DFT results

MgSiO3 ilmenite by PBE+D3 → formation energy per atom -2.8 eV atom⁻¹ [measured: formation enthalpy = -1486.6 kJ/mol (ilmenite, 298.15 K)]
A15 V3Ge by r2SCAN+rVV10 → K_0 201 GPa [measured: bulk modulus = 173 GPa (4.2 K)]
bismuthinite (Bi2S3) by r2SCAN+D3 (remark: the highest polar mode's) → long-wavelength transverse optical (TO) phonon frequency 306 1/cm
tungsten chloride (WCl4) (C2/m) by revPBE+D3 → cell volume per atom 23 A^3/atom